First-principles data

NaTl-type NaIn by DFT (PBE) -> lowest Γ-point phonon frequency excluding acoustic modes (imaginary reported as negative) 90.36 cm-1
zirconium ruthenium carbide ZrRu3C (Pm-3m) by PBE+rVV10L -> lowest Γ-point phonon frequency excluding acoustic modes (imaginary reported as negative) 162.4 cm-1
Cr3TaCN3 (P3m1), ε = +1.6% along [0001], all other strain components zero by DFT (PBEsol) -> lowest Γ-point phonon frequency excluding acoustic modes (imaginary reported as negative) 142.8 cm-1
wurtzite AlN (P6_3mc), ε = +1% along [0001], all other strain components zero by DFT (PBEsol) -> lowest Γ-point phonon frequency excluding acoustic modes (imaginary reported as negative) 233.5 cm-1, average electronic part of the relative permittivity 4.586 [experiment: unstrained AlN (P63mc): electronic permittivity 4.6]
wurtzite ZnSe (P63mc) by DFT (PBE) -> lowest Γ-point phonon frequency excluding acoustic modes (imaginary reported as negative) 52.59 cm-1
strontium bismuth tantalum oxide Sr2BiTaO6 (P4/mmm) by SevenNet-0 (machine-learned potential) -> lowest Γ-point phonon frequency excluding acoustic modes (imaginary reported as negative) -222.2 cm-1
2H delafossite CuGaO2, -1% equibiaxial strain in (0001) by PET-OMAD-S (machine-learned potential) -> lowest Γ-point phonon frequency excluding acoustic modes (imaginary reported as negative) 47.74 cm-1
6H-ZnS (P6_3mc), -3% [0001] uniaxial strain by DFT (PBE) -> lowest Γ-point phonon frequency excluding acoustic modes (imaginary reported as negative) 41.62 cm-1, average electronic part of the relative permittivity 5.932 [experiment: unstrained ZnS (F-43m): electronic permittivity 5.13]
ZnIn6SiN8 (P3m1) by SevenNet-0 (machine-learned potential) -> lowest Γ-point phonon frequency excluding acoustic modes (imaginary reported as negative) 65.60 cm-1
indium gallium nitride InGaN2 (P3m1) by PET-OMAD-S (machine-learned potential) -> lowest Γ-point phonon frequency excluding acoustic modes (imaginary reported as negative) 100.5 cm-1
Ga2PAs (P3m1), cell parameters taken from In2PAs by GFN1-xTB (tight binding) -> lowest Γ-point phonon frequency excluding acoustic modes (imaginary reported as negative) 47.94 cm-1
NaBiF2Br2 (P4mm) by DFT (PBEsol) -> lowest Γ-point phonon frequency excluding acoustic modes (imaginary reported as negative) 38.92 cm-1
cuprite Cu2O by DFT-LDA -> lowest Γ-point phonon frequency excluding acoustic modes (imaginary reported as negative) 57.58 cm-1
HfSnSi2O8 (I-4m2) by DFT (PBE) -> lowest Γ-point phonon frequency excluding acoustic modes (imaginary reported as negative) 142.3 cm-1
Ge3Si3N8 (P-6) by DFT (PBEsol) -> lowest Γ-point phonon frequency excluding acoustic modes (imaginary reported as negative) 136.0 cm-1, average electronic part of the relative permittivity 4.723
zinc chromium oxide ZnCr2O4 (Fd-3m), +2.4% equibiaxial strain in (001) by MACE-MPA-0 (machine-learned potential) (remark: not the ground state) -> lowest Γ-point phonon frequency excluding acoustic modes (imaginary reported as negative) 145.4 cm-1
alpha-NiS (P63/mmc), +2.4% biaxial strain in the (11-20) plane, other dimensions held by PET-OMat-S (machine-learned potential) -> lowest Γ-point phonon frequency excluding acoustic modes (imaginary reported as negative) 73.87 cm-1
tetragonal GeO2, -0.8% [100] uniaxial strain by SevenNet-l3i5 (machine-learned potential) -> lowest Γ-point phonon frequency excluding acoustic modes (imaginary reported as negative) 154.6 cm-1
BaTiS2H2 (Pmm2) by PET-OMat-S (machine-learned potential) -> lowest Γ-point phonon frequency excluding acoustic modes (imaginary reported as negative) 93.24 cm-1
Cd7ZnS4Te4 (R3m) by Stillinger-Weber (force field) -> lowest Γ-point phonon frequency excluding acoustic modes (imaginary reported as negative) 23.93 cm-1
3R-WS2, +2% equibiaxial strain in (10-10) by optB88-vdW -> lowest Γ-point phonon frequency excluding acoustic modes (imaginary reported as negative) 282.9 cm-1
nickel silicide NiSi (Pmmn), +2.4% (100) biaxial strain, out-of-plane dimension fixed by DFT (PBEsol) -> lowest Γ-point phonon frequency excluding acoustic modes (imaginary reported as negative) 162.6 cm-1
Tl2ClI (P4/mmm) by MACE-MPA-0 (machine-learned potential) -> lowest Γ-point phonon frequency excluding acoustic modes (imaginary reported as negative) -39.23 cm-1
tantalum phosphide TaP (P-6m2), cell parameters taken from MoP by DFT (PBE) -> lowest Γ-point phonon frequency excluding acoustic modes (imaginary reported as negative) 406.8 cm-1